Relaxed structures from a DFT study of interstitial Ta in GeSe2 (I-42d)

They can include metastable forms and reference structures, such as a clean host or a free molecule. Learned potentials proposed many of the starting structures, and made any amorphous part.

A periodic cell (Ge32Se64Ta, charge -4, net moment 1 μB), relaxed in r2SCAN+rVV10:
97
Lattice="0 -11.5864 -9.6418 -11.5864 0 -9.6418 11.5864 0 -9.6418" pbc="T T T"
Ge -0.094 -9.198 -26.507
Se -1.41 -11.117 -25.558
Ge 2.84 -8.81 -24.064
Se -4.194 -10.107 -23.033
Se -1.539 -7.212 -22.948
Se 1.461 -10.13 -22.63
Ge -2.959 -5.882 -21.697
Ge -2.834 -11.332 -21.618
Ge 2.966 -11.573 -21.496
Se -7.215 -10.142 -20.591
Se -4.488 -7.267 -20.512
Se 1.473 -7.146 -20.536
Se -1.544 -4.372 -20.52
Se 4.373 -10.01 -20.409
Se -1.478 -9.946 -20.206
Ge -5.809 -11.563 -19.311
Ge 0.071 -5.641 -19.333
Ge -0.011 -11.493 -19.16
Ge 5.864 -11.415 -19.222
Se -1.51 -1.65 -18.753
Se -10.133 -10.21 -18.384
Se -4.519 -4.415 -18.294
Se -1.296 -7.243 -18.223
Se 4.34 -7.141 -18.211
Se 7.322 -9.925 -18.088
Se -7.366 -7.338 -18.109
Se 1.396 -4.167 -18.084
Se -4.436 -10.126 -18.006
Se 1.49 -10.138 -17.919
Ge -0.366 -2.898 -16.962
Ge 0.103 -8.55 -16.854
Ge 5.826 -8.468 -16.892
Ge 5.734 -2.917 -16.921
Ge -5.85 -8.62 -16.835
Se -1.943 -4.62 -16.406
Se 1.946 -0.827 -15.957
Se 4.375 -10.031 -15.855
Se -4.345 -7.119 -15.751
Se -7.243 -4.344 -15.83
Se -4.343 -1.49 -15.79
Se -7.231 -10.161 -15.651
Se -1.428 -9.967 -15.71
Se -10.342 -7.59 -15.643
Se 1.521 -7.128 -15.612
Se 4.244 -4.208 -15.623
Se 6.958 -7.04 -15.468
Ge 8.796 -8.633 -14.895
Ge -2.512 -2.862 -14.929
Ta -0.279 -1.354 -14.778
Ge 2.837 -2.516 -14.614
Ge 2.995 -8.662 -14.503
Ge -2.893 -8.535 -14.523
Ge 8.588 -2.936 -14.47
Se 0.846 -3.546 -13.926
Se 1.532 -10.233 -13.483
Se -7.154 -1.451 -13.451
Se -4.341 -10.031 -13.38
Se -7.265 -7.277 -13.379
Se -10.099 -4.392 -13.412
Se -4.042 -4.003 -13.354
Se -1.439 -7.14 -13.295
Se 7.174 -4.314 -13.166
Se 4.273 -7.409 -13.046
Se 4.334 -1.508 -13.024
Ge 2.475 -5.822 -12.387
Se -1.209 -1.374 -12.449
Ge -2.916 -11.49 -12.168
Ge -8.659 -5.791 -12.161
Ge -2.86 -5.619 -12.148
Se -1.344 -10.106 -11.101
Se -10.076 -1.477 -11.127
Se -4.347 -7.101 -11.017
Se 4.064 -4.491 -10.995
Se -7.208 -4.293 -11.037
Se 7.159 -1.269 -10.95
Se -4.265 -1.296 -10.828
Se 1.458 -7.415 -10.73
Se -1.348 -4.488 -10.719
Se 1.603 -1.368 -10.495
Ge 5.527 -5.809 -9.784
Ge -5.795 -5.712 -9.762
Ge -0.065 -6.129 -9.545
Se -7.242 -1.51 -8.586
Se -4.371 -4.295 -8.517
Se 4.407 -1.361 -8.506
Se 1.331 -4.55 -8.36
Se -1.438 -1.434 -8.378
Se -1.519 -7.489 -8.214
Ge 5.824 -2.883 -7.35
Ge -0.045 -2.993 -7.245
Se -4.41 -1.478 -6.066
Se 1.427 -1.527 -6.094
Se -1.55 -4.374 -6.033
Ge 2.948 -2.923 -4.934
Se -1.545 -1.412 -3.744
Ge 2.99 -0.015 -2.584
Ge 0.011 -0.088 -0.266

A periodic cell (Ge32Se64Ta, charge +1), relaxed in r2SCAN+rVV10:
97
Lattice="0 -11.5864 -9.6418 -11.5864 0 -9.6418 11.5864 0 -9.6418" pbc="T T T"
Ge -0.044 -8.719 -26.473
Se -1.488 -10.134 -25.245
Ge 2.774 -8.748 -23.966
Se -4.424 -10.153 -22.953
Se -1.529 -7.291 -22.804
Se 1.346 -10.18 -22.722
Ge -2.877 -11.48 -21.698
Se -7.317 -10.139 -20.592
Se -4.369 -7.141 -20.531
Se 1.397 -7.129 -20.529
Se -1.468 -4.248 -20.52
Se 4.347 -10.153 -20.412
Se -1.671 -10.171 -20.016
Ge 11.55 -11.58 -19.26
Ge -0.022 -5.684 -19.302
Ge -6.024 -11.561 -19.249
Ge 5.82 -11.583 -19.222
Ge -5.817 -5.776 -19.243
Ge 0.086 -11.424 -18.713
Se -4.58 -9.918 -18.223
Se -10.179 -10.137 -18.059
Se 1.615 -9.727 -18.144
Se 4.324 -7.207 -18.085
Se -1.458 -7.096 -18.06
Se 1.453 -4.274 -18.093
Se 7.24 -10.107 -18.038
Se -7.315 -7.213 -18.049
Se -4.343 -4.396 -18.008
Se -1.447 -1.439 -18.026
Ge 5.781 -8.64 -16.877
Ge 0.043 -8.516 -16.87
Ge -5.755 -2.905 -16.829
Ge 0.022 -2.867 -16.832
Ge -5.968 -8.607 -16.713
Se -1.458 -10.324 -15.944
Se 4.343 -10.063 -15.651
Se -4.318 -7.303 -15.657
Se 7.244 -7.198 -15.689
Se -7.256 -4.321 -15.661
Se -10.175 -7.303 -15.604
Se -1.412 -4.325 -15.634
Se 4.447 -4.214 -15.582
Se -4.33 -1.468 -15.6
Se 1.444 -1.419 -15.605
Se -7.312 -10.155 -15.544
Se 1.405 -7.103 -15.534
Ge -2.965 -8.897 -14.556
Ge 8.623 -8.672 -14.453
Ge 2.889 -8.613 -14.473
Ge -2.846 -2.891 -14.413
Ge 2.901 -2.839 -14.391
Se 1.395 -10.095 -13.355
Se -1.494 -7.454 -13.386
Se -4.401 -10.257 -13.273
Se 4.354 -7.209 -13.254
Se -10.137 -4.273 -13.285
Se 7.264 -4.203 -13.335
Se -7.3 -1.36 -13.313
Se -7.323 -7.278 -13.219
Se -4.291 -4.364 -13.238
Se 1.469 -4.288 -13.192
Se -1.431 -1.453 -13.164
Se 4.245 -1.402 -13.079
Ge -2.913 -5.97 -12.155
Ge 2.774 -11.568 -12.123
Ge -8.709 -5.726 -12.079
Ge 8.67 -5.685 -12.081
Ge 2.912 -5.779 -12.034
Ge 8.679 -0.032 -12.024
Ge 2.782 -0.008 -11.821
Se -1.346 -4.588 -11.057
Se -4.389 -7.304 -10.868
Se 1.518 -7.336 -10.919
Se -7.212 -4.325 -10.903
Se -10.187 -1.426 -10.859
Se -1.481 -10.148 -10.834
Se 4.342 -4.333 -10.812
Se 7.253 -1.458 -10.785
Se 1.282 -1.337 -10.518
Se -4.083 -1.214 -10.365
Ge 0.039 -5.961 -9.689
Ge -5.818 -5.805 -9.69
Se -1.644 -2.34 -8.671
Se -1.464 -7.302 -8.454
Se -4.371 -4.348 -8.498
Se 1.531 -4.626 -8.413
Se -7.382 -1.481 -8.427
Se 4.39 -1.456 -8.385
Ta -2.51 -0.046 -8.384
Ge -5.774 -2.833 -7.309
Ge 0.094 -3.149 -7.243
Se -4.128 -1.291 -6.306
Se 1.385 -1.485 -6.14
Se -1.379 -4.446 -5.875
Ge 2.887 -2.851 -4.869
Ge -2.787 -2.833 -4.905
Se -1.418 -1.364 -3.656

A periodic cell (Ge32Se64Ta, charge +1), relaxed in r2SCAN+rVV10:
97
Lattice="0 -11.5864 -9.6418 -11.5864 0 -9.6418 11.5864 0 -9.6418" pbc="T T T"
Ge -0.035 -11.575 -28.847
Se -1.49 -10.032 -25.265
Ge 2.833 -8.682 -24.102
Se 1.424 -10.134 -22.854
Se -4.351 -10.023 -22.899
Se -1.468 -7.157 -22.824
Ge -3.003 -11.572 -21.736
Ge 2.884 -11.538 -21.611
Ge -2.902 -5.722 -21.592
Se -7.402 -10.133 -20.479
Se 4.399 -10.112 -20.469
Se 1.455 -7.174 -20.517
Se -4.355 -7.186 -20.43
Se -1.469 -4.305 -20.35
Se -1.732 -10.413 -20.001
Ge 5.704 -5.864 -19.349
Ge 5.784 -11.544 -19.169
Ge -5.806 -5.802 -19.172
Ge 0.041 -5.758 -19.247
Se 1.622 -9.917 -18.262
Se -4.409 -10.31 -18.244
Se -7.203 -7.413 -18.083
Se 4.279 -7.246 -18.055
Se -10.199 -10.084 -18.045
Se 7.205 -10.084 -17.96
Se -1.379 -7.233 -18.035
Se 1.493 -4.327 -18.036
Se -4.393 -4.382 -17.915
Se -1.423 -1.437 -17.946
Ge 0.147 -8.666 -16.927
Ge -5.834 -8.861 -16.828
Ge 5.753 -8.621 -16.79
Ge -5.858 -2.889 -16.791
Ge 0.067 -2.886 -16.808
Se -1.256 -10.326 -15.777
Se -4.233 -7.487 -15.794
Se -10.153 -7.213 -15.685
Se -7.376 -4.315 -15.679
Se -7.309 -10.22 -15.594
Se 4.329 -10.062 -15.556
Se 1.398 -7.208 -15.56
Se 7.198 -7.143 -15.62
Se -1.373 -4.33 -15.602
Se 4.576 -4.226 -15.576
Se -4.373 -1.478 -15.587
Se 1.529 -1.447 -15.619
Ge -2.888 -8.96 -14.534
Ge 2.888 -8.617 -14.36
Ge 8.675 -8.562 -14.428
Ge -2.888 -2.927 -14.448
Ge 2.995 -2.863 -14.408
Ge 8.738 -2.931 -14.328
Se -1.497 -7.474 -13.357
Se -4.346 -4.488 -13.398
Se -4.362 -10.309 -13.288
Se -7.293 -7.239 -13.292
Se -10.242 -4.344 -13.285
Se -7.432 -1.444 -13.338
Se 1.376 -10 -13.166
Se 4.335 -7.173 -13.158
Se 1.526 -4.309 -13.236
Se -1.49 -1.435 -13.204
Se 7.202 -4.24 -13.099
Se 4.36 -1.421 -13.129
Ge -2.968 -6.005 -12.194
Ge 2.763 -11.58 -12.084
Ge -8.727 -5.737 -12.128
Ge 2.906 -5.736 -11.924
Ge 8.67 -0.041 -11.928
Se -4.806 -1.417 -11.426
Se -1.304 -4.618 -11.29
Se -4.411 -7.338 -10.866
Se -7.228 -4.348 -10.921
Se -1.499 -10.14 -10.757
Se -10.195 -1.429 -10.796
Se 4.326 -4.318 -10.662
Se 1.462 -1.415 -10.734
Se 7.233 -1.44 -10.677
Se 1.542 -7.155 -10.614
Ge -5.964 -0.101 -9.836
Ge -0.05 -5.71 -9.6
Se -2.592 -2.219 -9.534
Ge 0.158 -0.09 -9.26
Se 0.994 -3.918 -8.461
Se -7.247 -1.537 -8.475
Se -1.507 -7.181 -8.434
Se -4.365 -4.531 -8.442
Se 4.326 -1.388 -8.335
Ta -2.215 -0.479 -8.127
Ge -5.67 -2.876 -7.335
Ge -0.059 -8.619 -7.226
Ge -0.539 -2.438 -7.196
Se -4.045 -1.389 -6.202
Se 1.328 -1.365 -6.07
Se -1.431 -4.277 -5.922
Ge 2.694 -2.868 -4.915
Se -1.446 -1.434 -3.505

A periodic cell (Ge32Se64Ta, charge +1), relaxed in r2SCAN+rVV10:
97
Lattice="0 -11.5864 -9.6418 -11.5864 0 -9.6418 11.5864 0 -9.6418" pbc="T T T"
Se -1.388 -10.027 -25.342
Se -4.423 -10.13 -23.076
Se -1.457 -7.193 -23.053
Se 1.437 -10.091 -22.969
Se 0.792 -4.909 -22.65
Ge -2.962 -11.495 -21.811
Ge -8.574 -11.564 -21.681
Ge 2.857 -11.562 -21.736
Ge -2.881 -5.871 -21.683
Ge 2.572 -6.007 -21.518
Se -1.496 -9.988 -20.707
Se -4.353 -7.348 -20.58
Se 4.292 -10.169 -20.47
Se -7.225 -10.072 -20.429
Se -1.605 -4.471 -20.257
Se 1.338 -7.462 -20.133
Ge -0.162 -11.481 -19.445
Ge -5.755 -11.513 -19.258
Ge -5.727 -5.861 -19.347
Ge -0.13 -5.919 -19.092
Se -10.112 -10.069 -18.088
Se 7.178 -10.148 -18.128
Se -7.169 -7.266 -18.107
Se 4.315 -7.181 -18.142
Se -4.348 -4.381 -18.129
Se -1.382 -1.454 -18.1
Se 1.305 -10.341 -17.974
Se -4.289 -10.132 -18.008
Se 1.382 -4.444 -18.009
Se -1.563 -7.356 -17.888
Ge 5.752 -8.659 -16.96
Ge -0.062 -8.802 -16.773
Ge -5.746 -8.681 -16.834
Ge 0.005 -2.914 -16.846
Se -9.904 -7.156 -15.85
Se 4.29 -10.112 -15.783
Se 7.212 -7.212 -15.788
Se -4.451 -1.549 -15.77
Se -7.213 -10.121 -15.651
Se 1.393 -7.311 -15.651
Se 4.404 -4.313 -15.677
Se 1.469 -1.466 -15.679
Se -1.467 -4.329 -15.646
Se -1.484 -10.208 -15.514
Se -4.391 -7.262 -15.513
Se -7.169 -4.577 -15.503
Ge 8.63 -8.642 -14.551
Ge 2.889 -8.712 -14.477
Ge -2.943 -2.874 -14.508
Ge 2.929 -2.893 -14.476
Ge -8.626 -8.674 -14.443
Ge -2.925 -8.73 -14.359
Ge 8.819 -2.977 -14.39
Ge -8.133 -3.251 -13.607
Se -1.522 -1.373 -13.356
Se -7.04 -1.17 -13.446
Se 4.35 -7.264 -13.308
Se 1.493 -4.36 -13.292
Se 7.312 -4.39 -13.264
Se -4.339 -10.196 -13.155
Se 1.505 -10.17 -13.225
Se -1.447 -7.271 -13.21
Se -4.307 -4.317 -13.206
Se 4.33 -1.431 -13.249
Se -7.367 -7.209 -13.099
Ge 2.944 -5.796 -12.092
Ge -2.85 -5.777 -12.037
Ge 8.708 -0.06 -11.986
Se -7.472 -4.343 -10.999
Se 1.303 -1.368 -10.97
Se -4.369 -7.172 -10.862
Se 4.416 -4.391 -10.891
Se -1.371 -4.315 -10.874
Se -4.362 -1.346 -10.902
Se -1.393 -10.194 -10.84
Se 1.519 -7.2 -10.807
Se -9.995 -1.456 -10.824
Se 7.233 -1.488 -10.803
Ge -5.868 -5.727 -9.732
Ge 0.066 -5.746 -9.643
Ge 5.74 -0.05 -9.646
Ge -11.502 -0.016 -9.64
Se -1.737 -1.344 -8.801
Se -4.397 -4.261 -8.59
Se -1.429 -7.138 -8.463
Se 4.27 -1.494 -8.461
Se -7.172 -1.376 -8.377
Se 1.374 -4.132 -8.329
Ge -0.169 -2.42 -7.38
Ge 0.008 -8.587 -7.292
Ge 5.681 -3.028 -7.307
Ge -5.738 -2.863 -7.224
Se -1.185 -4.23 -6.135
Se -4.153 -1.538 -6.033
Se 1.611 -1.876 -5.857
Ta 1.768 -4.331 -5.592
Se -1.388 -1.52 -3.497

A periodic cell (Ge16Se32Ta, charge -1), relaxed in r2SCAN+rVV10:
49
Lattice="-11.5864 0 0 0 -11.5864 0 -5.7932 -5.7932 9.6418" pbc="T T T"
Ge -5.874 -5.785 0.053
Ge -11.701 -5.471 0.588
Se -4.307 -10.091 0.99
Se -9.98 -3.733 0.987
Se -1.603 -7.921 1.082
Se -7.277 -1.413 1.121
Se -1.35 -1.247 1.119
Se -7.251 -7.297 1.263
Se -4.477 -4.317 1.282
Se -10.149 -10.164 1.463
Ge -5.729 -8.766 2.364
Ge -5.905 -2.815 2.438
Ge -11.417 -2.567 2.369
Ge -11.841 -9.108 2.795
Ta -12.44 -6.528 3.016
Se -10.153 -6.318 3.217
Se -13.209 -4.043 3.235
Se -4.411 -12.928 3.576
Se -4.209 -7.386 3.623
Se -13.409 -10.668 3.723
Se -6.963 -10.192 3.712
Se -7.342 -4.208 3.689
Se -10.281 -12.854 3.971
Ge -8.804 -8.639 4.426
Ge -3.05 -14.381 4.841
Ge -2.987 -9 4.873
Ge -8.718 -14.346 4.976
Se -12.972 -7.249 5.632
Se -4.394 -4.449 5.808
Se -7.262 -7.295 5.862
Se -10.047 -10.079 6.003
Se -7.252 -12.947 6.185
Se -10.086 -4.257 6.2
Se -13.294 -13.146 6.313
Se -4.504 -10.09 6.321
Ge -14.419 -5.763 7.02
Ge -8.59 -5.879 7.132
Ge -8.714 -11.449 7.363
Ge -14.731 -11.62 7.524
Se -13.022 -15.961 8.325
Se -7.139 -15.952 8.269
Se -15.804 -7.168 8.299
Se -13.1 -10.161 8.446
Se -10.106 -7.268 8.37
Se -10.19 -12.964 8.491
Se -7.343 -10.052 8.664
Se -16.148 -12.854 8.913
Ge -17.223 -17.247 9.569
Ge -11.553 -5.822 9.56

A periodic cell (Ge32Se64Ta, charge -1), relaxed in r2SCAN+rVV10:
97
Lattice="0 -11.5864 -9.6418 -11.5864 0 -9.6418 11.5864 0 -9.6418" pbc="T T T"
Ge -0.384 -9.085 -26.215
Se -1.905 -10.65 -25.291
Ge -3.095 -9.005 -24.151
Se -1.427 -7.294 -23.422
Se 1.493 -10.058 -23.167
Se -4.475 -10.201 -22.664
Ge 2.849 -11.432 -21.88
Se 1.402 -7.255 -20.684
Se -1.373 -4.413 -20.651
Se 4.389 -10.094 -20.65
Se -1.484 -10.05 -20.624
Se -4.19 -7.263 -20.603
Se -7.281 -10.19 -20.282
Ge 0.071 -11.342 -19.387
Ge 0.041 -5.851 -19.37
Ge 5.682 -5.852 -19.276
Ge -5.646 -5.814 -19.331
Ge 0.02 -0.105 -19.168
Se 1.526 -9.943 -18.154
Se -4.216 -10.169 -18.118
Se 7.122 -10.145 -18.145
Se -7.024 -7.29 -18.094
Se 4.214 -7.283 -18.084
Se -1.413 -7.217 -18.09
Se 1.434 -4.416 -18.096
Se -4.27 -4.323 -18.104
Se -1.458 -1.636 -18.11
Se -10.285 -10.266 -17.773
Ge 5.631 -8.769 -16.911
Ge 0.059 -8.614 -16.854
Ge -5.601 -8.742 -16.826
Ge -0.031 -3.04 -16.828
Ge 5.721 -2.977 -16.799
Se -10 -6.376 -16.201
Se -4.176 -7.224 -15.667
Se -7.204 -4.288 -15.675
Se 4.225 -10.175 -15.619
Se -1.351 -10.058 -15.616
Se 7.077 -7.43 -15.589
Se -1.482 -4.435 -15.579
Se 4.292 -4.415 -15.567
Se 1.391 -1.576 -15.627
Se -4.316 -1.507 -15.645
Se -6.927 -10.154 -15.545
Se 1.454 -7.216 -15.542
Ge -8.732 -8.558 -14.941
Ge -8.606 -2.813 -14.453
Ge -2.784 -8.629 -14.372
Ge -2.933 -2.983 -14.379
Ge 2.832 -2.975 -14.363
Ge 2.858 -8.702 -14.338
Se -7.272 -7.252 -13.38
Se 7.319 -4.45 -13.432
Se -4.239 -10.181 -13.298
Se 4.275 -1.449 -13.281
Se -4.347 -4.45 -13.192
Se -10.078 -4.2 -13.227
Se -7.191 -1.385 -13.185
Se 1.448 -10.102 -13.053
Se 4.243 -7.249 -13.091
Se 1.409 -4.351 -13.054
Se -1.498 -1.568 -13.129
Se -1.402 -7.258 -13.027
Ge 8.812 -5.852 -12.252
Ge -8.659 -5.824 -12.19
Ge -2.922 -0.077 -11.964
Ge -2.873 -5.783 -11.864
Ge -8.674 -0.015 -11.93
Ge 2.791 -5.838 -11.817
Se 4.456 -4.403 -10.877
Se 7.229 -1.464 -10.9
Se 1.466 -1.244 -10.929
Se -1.395 -10.266 -10.805
Se -4.431 -7.257 -10.833
Se -7.339 -4.396 -10.812
Se -10.115 -1.5 -10.779
Se -4.314 -1.507 -10.693
Se -1.513 -4.328 -10.629
Se 1.334 -7.077 -10.445
Ge 5.73 -0.003 -9.759
Ge -5.76 -0.043 -9.517
Ge 0.006 -5.512 -9.099
Se 1.665 -3.729 -8.769
Se -1.697 -7.813 -8.569
Se 4.354 -1.468 -8.498
Se -4.461 -4.452 -8.372
Se -1.336 -1.114 -8.421
Se -7.248 -1.479 -8.348
Ge 0.256 -2.528 -7.395
Ge 5.828 -2.888 -7.279
Ta -0.711 -6.496 -6.667
Se -1.535 -4.046 -6.533
Se -4.398 -1.473 -6.02
Se 1.505 -1.262 -5.858
Ge -2.896 -2.862 -4.862
Se -1.409 -1.51 -3.64
Ge -2.851 -0.05 -2.414

A periodic cell (Ge16Se32Ta, charge -1), relaxed in r2SCAN+rVV10 with forces of up to 0.22 eV/Å left:
49
Lattice="-11.5864 0 0 0 -11.5864 0 -5.7932 -5.7932 9.6418" pbc="T T T"
Ge -5.536 -11.611 0.075
Ge -5.837 -5.548 0.31
Ta -2.261 -2.278 0.464
Se -7.32 -7.398 0.976
Se -10.392 -10.448 1.056
Se -4.234 -9.937 1.136
Se -1.449 -7.292 1.052
Se -6.867 -1.593 1.234
Se -10.131 -4.565 1.329
Se -3.59 -4.131 1.407
Ge -11.82 -3.034 2.121
Se -2.584 -12.379 2.175
Ge -11.54 -8.739 2.213
Ge -5.865 -8.641 2.311
Ge -5.47 -3.005 2.549
Se -10.186 -13.118 3.249
Se -10.012 -7.323 3.367
Se -7.179 -10.208 3.529
Se -4.343 -7.198 3.486
Se -7.186 -4.353 3.521
Se -12.871 -9.97 3.713
Se -12.838 -4.34 3.932
Se -4.597 -13.193 4.236
Ge -8.757 -2.836 4.603
Ge -8.683 -8.774 4.669
Ge -2.879 -8.585 4.762
Ge -14.344 -14.53 5.052
Se -7.182 -7.324 5.822
Se -10.113 -4.439 5.751
Se -4.295 -10.124 5.882
Se -7.397 -12.982 5.972
Se -10.171 -10.064 5.985
Se -12.962 -7.227 5.96
Se -12.927 -12.987 6.134
Se -4.184 -4.39 6.268
Ge -8.521 -5.715 6.945
Ge -14.414 -11.476 7.201
Ge -8.81 -11.518 7.25
Ge -14.335 -5.905 7.35
Se -7.055 -16.017 8.2
Se -15.957 -12.985 8.232
Se -7.068 -10.068 8.301
Se -9.867 -7.237 8.332
Se -12.803 -16.06 8.49
Se -10.209 -12.821 8.545
Se -13.113 -10.049 8.488
Se -15.727 -7.362 8.514
Ge -6.069 -6.24 9.486
Ge -17.303 -11.63 9.606

A periodic cell (Ge16Se32Ta, charge -3), relaxed in r2SCAN+rVV10 with forces of up to 0.12 eV/Å left:
49
Lattice="-11.5864 0 0 0 -11.5864 0 -5.7932 -5.7932 9.6418" pbc="T T T"
Ge -11.427 -11.425 0.058
Ge -11.578 -5.901 0.138
Se -4.799 -4.219 0.53
Se -7.169 -1.598 0.845
Se -4.469 -10.347 1.081
Se -7.298 -7.334 1.297
Se -10.123 -4.361 1.262
Se -1.287 -1.278 1.304
Se -10.071 -10.048 1.398
Se -1.344 -7.31 1.462
Ge -5.839 -2.989 2.268
Ge -5.851 -8.806 2.384
Ge -11.512 -2.848 2.429
Ge -11.55 -8.752 2.787
Se -4.383 -13.119 3.443
Se -4.289 -7.405 3.417
Se -10.017 -13.055 3.645
Se -7.244 -10.183 3.65
Se -7.187 -4.336 3.646
Se -13.044 -4.248 3.565
Se -13.153 -10.096 3.831
Se -10.005 -7.416 3.927
Ge -2.948 -14.461 4.799
Ge -8.606 -14.467 4.918
Ge -14.676 -8.661 5.246
Ge -8.451 -8.79 5.396
Se -4.741 -10.558 5.551
Se -6.814 -6.863 5.616
Se -4.296 -4.539 5.824
Se -13.129 -12.985 6.023
Se -9.993 -4.437 6.049
Se -7.37 -12.816 6.081
Se -12.429 -6.934 6.234
Se -10.757 -10.352 6.625
Ge -14.78 -11.499 6.997
Ge -8.268 -5.775 7.07
Ge -14.337 -5.716 7.221
Ge -8.945 -11.687 7.548
Se -13.799 -9.608 8.123
Ta -11.644 -8.262 8.32
Se -9.237 -7.549 8.363
Se -15.911 -7.133 8.426
Se -7.143 -15.831 8.51
Se -15.813 -13.001 8.554
Se -7.263 -10.277 8.595
Se -13.421 -15.677 8.666
Se -9.896 -13.348 8.876
Ge -11.965 -12.024 9.059
Ge -11.694 -5.632 9.186

A periodic cell (Ge16Se32Ta, charge -3), relaxed in r2SCAN+rVV10:
49
Lattice="-11.5864 0 0 0 -11.5864 0 -5.7932 -5.7932 9.6418" pbc="T T T"
Ge -6.086 -5.844 0.088
Se -4.504 -4.306 1.012
Se -7.257 -1.367 1.026
Se -10.153 -10.201 1.098
Se -1.401 -7.436 1.071
Se -4.4 -10.079 1.295
Se -1.498 -0.824 1.257
Se -7.383 -7.205 1.543
Se -9.965 -5.075 1.528
Ge -11.394 -2.526 1.782
Ge -5.83 -2.788 2.282
Ge -11.735 -8.934 2.435
Ge -5.788 -8.623 2.595
Se -12.833 -4.071 3.069
Se -4.291 -12.969 3.407
Se -10.164 -12.869 3.543
Se -10.209 -7.527 3.618
Se -4.244 -7.256 3.648
Se -7.216 -4.135 3.602
Se -7.207 -10.173 3.743
Se -13.193 -10.126 3.799
Ge -2.731 -2.894 4.438
Ge -8.748 -14.253 4.783
Ge -8.806 -8.864 4.957
Ge -14.429 -8.573 5.321
Se -12.689 -6.781 5.69
Se -4.123 -4.34 5.702
Se -13.021 -13.025 5.784
Se -7.369 -7.157 5.81
Se -10.212 -4.278 5.791
Se -7.428 -12.902 6.165
Se -10.2 -10.197 6.258
Se -4.83 -10.555 6.548
Ge -14.186 -5.648 7.024
Ge -8.732 -5.647 7.037
Ge -14.689 -12.03 7.154
Ge -8.737 -11.496 7.768
Se -7.101 -15.781 7.981
Se -16.049 -7.189 7.987
Se -10.622 -13.069 8.4
Se -13.463 -10.323 8.371
Se -10.067 -7.054 8.407
Se -13.007 -15.751 8.474
Se -15.598 -13.736 8.495
Se -7.19 -9.3 8.842
Ta -16.484 -9.671 9.062
Ge -5.844 -5.658 9.373
Ge -17.018 -12.155 9.541
Ge -11.555 -17.233 9.589

A periodic cell (Ge32Se64Ta, charge -3), relaxed in r2SCAN+rVV10:
97
Lattice="0 -11.5864 -9.6418 -11.5864 0 -9.6418 11.5864 0 -9.6418" pbc="T T T"
Se -1.392 -10.116 -25.294
Ge 2.841 -8.794 -24.047
Se -4.352 -10.151 -23.037
Se -1.447 -7.336 -22.857
Se 1.472 -10.208 -22.825
Se 6.742 -10.479 -22.161
Ge -2.942 -11.562 -21.758
Ge -2.877 -5.836 -21.721
Ge 2.969 -11.455 -21.226
Se -1.525 -10.198 -20.459
Se -7.264 -10.112 -20.538
Se -4.31 -7.274 -20.489
Se 1.444 -7.193 -20.503
Se -1.458 -4.363 -20.507
Se 4.261 -9.291 -19.884
Ta 6.543 -9.636 -19.694
Ge -5.82 -11.55 -19.318
Ge -5.797 -5.895 -19.257
Ge 0.015 -5.758 -19.287
Se 1.451 -10.22 -18.258
Se -10.157 -10.115 -18.174
Se -4.374 -10.167 -18.066
Se -7.217 -7.355 -18.068
Se -1.395 -7.224 -18.099
Se 1.474 -4.277 -18.123
Se -1.374 -1.45 -18.032
Se -4.371 -4.539 -17.931
Se 4.247 -6.631 -17.795
Se 7.41 -10.88 -17.695
Ge 5.905 -8.395 -17.338
Ge 0.055 -8.758 -16.975
Ge -11.563 -8.698 -16.889
Ge -5.738 -8.699 -16.755
Ge -5.843 -3.083 -16.786
Ge 0.104 -2.842 -16.82
Se 4.554 -9.933 -15.938
Se 1.497 -7.267 -15.796
Se -1.338 -10.122 -15.736
Se -10.081 -7.298 -15.707
Se 7.32 -7.151 -15.729
Se -1.357 -4.339 -15.696
Se -7.23 -10.165 -15.624
Se -4.245 -7.371 -15.582
Se 4.305 -4.22 -15.638
Se -7.291 -4.463 -15.529
Se -4.419 -1.657 -15.525
Se 1.462 -1.394 -15.542
Ge 3.045 -8.675 -14.659
Ge 8.666 -8.644 -14.564
Ge 8.661 -2.975 -14.543
Ge -2.854 -3.012 -14.412
Ge 2.984 -2.76 -14.291
Ge -2.813 -8.896 -14.143
Se -1.222 -7.078 -13.456
Se 1.54 -10.061 -13.407
Se 4.413 -7.23 -13.35
Se -7.301 -7.227 -13.341
Se 1.522 -4.39 -13.299
Se 7.253 -4.443 -13.335
Se -1.483 -1.459 -13.269
Se -7.286 -1.406 -13.34
Se -10.195 -4.318 -13.245
Se -4.202 -4.457 -13.14
Se 4.345 -1.352 -13.031
Ge 2.881 -11.527 -12.136
Ge -2.638 -5.899 -12.054
Ge -8.712 -5.781 -12.105
Ge 2.968 -5.829 -12.107
Ge 8.472 -0.394 -11.937
Se -7.236 -4.246 -11.07
Se 1.226 -1.56 -10.982
Se -1.678 -10.305 -10.93
Se -4.536 -7.185 -10.933
Se -10.201 -1.362 -10.948
Se -4.415 -1.408 -10.932
Se 1.556 -7.262 -10.847
Se -1.371 -4.356 -10.77
Se 4.404 -4.414 -10.85
Se 7.583 -2.124 -10.624
Ge -0.059 -11.543 -9.68
Ge 0.11 -5.816 -9.654
Ge 6.08 -0.562 -9.66
Ge -0.064 -0.128 -9.686
Ge -5.911 -5.594 -9.645
Se -4.365 -4.144 -8.576
Se -1.384 -7.27 -8.515
Se 4.375 -1.699 -8.464
Se -7.285 -1.404 -8.493
Se 1.488 -4.389 -8.373
Se -1.509 -1.503 -8.396
Ge -0.03 -2.945 -7.259
Ge -5.848 -2.833 -7.259
Se -1.476 -4.413 -6.092
Se 1.403 -1.489 -6.051
Se -4.363 -1.463 -6.029
Ge 2.852 -2.912 -4.829
Se -1.566 -1.386 -3.801
